DFT results

We ran DFT (LDA) on CoLuC$_{2}$ [No. 38] and found that its net spin moment is 0.00 Bohr magnetons per atom.

When TlAgSe2 [P-31m] is calculated with r2SCAN-L, the net spin moment is 0.00 Bohr magnetons per atom.

Measurements on GdSi (Pnma) find a saturation moment per atom of 3.65 μB (single crystal, in a saturating field, 4.2 K, pulsed-field magnetization up to 40 T). We ran optB86b-vdW on gadolinium monosilicide (GdSi) [No. 62] (remark: in its own antiferromagnetic order) and found that its net spin moment is 0.00 Bohr magnetons per atom.

We ran PBE0 on CdYb$_{2}$S$_{4}$ thiospinel (remark: in its own antiferromagnetic order) and found that its net spin moment is 0.00 Bohr magnetons per atom.

When orthorhombic gadolinium manganite is calculated with BEEF-vdW, the net spin moment is 0.60 Bohr magnetons per atom.

We ran revPBE+D3 on L12 Rh$_{3}$Hf and found that its net spin moment is 0.00 Bohr magnetons per atom.

In experiments on MnB2 (P6/mmm), the saturation moment per atom is 0.0833 μB (AlB2 type, bulk magnetic measurements). We ran vdW-DF3-opt2 on AlB2-type MnB2 [P6/mmm] (remark: in its own antiferromagnetic order) and found that its net spin moment is 0.00 Bohr magnetons per atom.

When CeSi (Pnma) is measured, the saturation moment per atom is 0.875 μB (orthorhombic FeB-type, single crystal). When cerium monosilicide (CeSi) [No. 62] is calculated with r2SCAN+D3, the net spin moment is 0.71 Bohr magnetons per atom.

In the lab, CuFe2O4 (inverse spinel) shows a saturation moment per atom of 0.186 μB (0 K). When inverse spinel copper(II) ferrite [No. 74] is calculated with DFT-PBE, the net spin moment is 0.14 Bohr magnetons per atom.

As measured, MnFe2Si (Fm-3m) has a saturation moment per atom of 0.65 μB (magnetization). We ran r2SCAN0 on Heusler MnFe$_{2}$Si (remark: in its own antiferromagnetic order) and found that its net spin moment is 0.00 Bohr magnetons per atom.

Experiment gives BaIrO3 (C2/m) a net moment of 0.006 μB/atom (a weak ferromagnet's, saturated only at 20 T, at 5 K). We ran PBE0 on cubic perovskite barium iridate and found that its net spin moment is 0.20 Bohr magnetons per atom.

When CdGdCsSe$_{3}$ [No. 63] is calculated with BEEF-vdW (remark: in its own antiferromagnetic order), the net spin moment is 0.00 Bohr magnetons per atom.

We ran vdW-DF3-opt2 on sphalerite-type cuprous fluoride and found that its net spin moment is 0.00 Bohr magnetons per atom.

When nickelphosphide (trinickel phosphide) is calculated with BEEF-vdW, the net spin moment is 0.00 Bohr magnetons per atom.

When B2 RuZr [No. 221] is calculated with MS2, the net spin moment is 0.00 Bohr magnetons per atom.

We ran r2SCAN+D4 on spinel ZFO (remark: in its own antiferromagnetic order) and found that its net spin moment is 0.00 Bohr magnetons per atom.

When spinel tricobalt tetrasulfide is calculated with r2SCANh (remark: in its own antiferromagnetic order), the net spin moment is 0.00 Bohr magnetons per atom.

We ran AM05 on tetragonal CeC2 [I4/mmm] and found that its net spin moment is 0.00 Bohr magnetons per atom.

We ran BLYP on cerium hexaboride (CeB$_{6}$) [No. 221] (remark: in its own antiferromagnetic order) and found that its net spin moment is 0.00 Bohr magnetons per atom.

We ran DFT-PBEsol on α-manganese(II) sulfide [No. 225] (remark: in its own antiferromagnetic order) and found that its net spin moment is 0.00 Bohr magnetons per atom.

When Ce$_{6}$Si$_{4}$S$_{17}$ [No. 2] is calculated with RPBE, the net spin moment is 0.15 Bohr magnetons per atom.

We ran PBE+D3 on CrCl2 [Pnnm] (remark: D3 may have made this false; in its own antiferromagnetic order) and found that its net spin moment is 0.00 Bohr magnetons per atom.

When bcc tantalum metal is calculated with r2SCAN0, the net spin moment is 0.11 Bohr magnetons per atom.

When CuCrO2 [R-3m] is calculated with BLYP (remark: in its own antiferromagnetic order), the net spin moment is 0.00 Bohr magnetons per atom.

We ran LAK on Heusler SnTiPd$_{2}$ and found that its net spin moment is 0.00 Bohr magnetons per atom.

In experiments on Ir2Gd (Fd-3m), the net moment is 2.33 μB/atom (roughly, by magnetic measurements). We ran r2SCAN+D3 on cubic Laves phase Ir$_{2}$Gd and found that its net spin moment is 2.35 Bohr magnetons per atom.

When Ir$_{2}$Ce [No. 227] is calculated with optB86b-vdW, the net spin moment is 0.00 Bohr magnetons per atom.

We ran AM05 on Cr$_{2}$K$_{3}$P$_{3}$S$_{12}$ [No. 14] (remark: it relaxed far from the starting structure; in its own antiferromagnetic order) and found that its net spin moment is 0.00 Bohr magnetons per atom.

We ran AM05 on nickel thiophosphate (NiPS$_{3}$) [No. 12] (remark: it relaxed far from the starting structure; in its own antiferromagnetic order) and found that its net spin moment is 0.00 Bohr magnetons per atom.

When Eu3Sb4S9 [Pnma] is calculated with RPBE (remark: it relaxed far from the starting structure), the net spin moment is 1.29 Bohr magnetons per atom.

We ran DFT (LDA) on nickel orthotellurate (Ni$_{3}$TeO$_{6}$) [No. 146] and found that its net spin moment is 0.20 Bohr magnetons per atom.

When CsCl-type GaRu is calculated with B3LYP, the net spin moment is 0.00 Bohr magnetons per atom.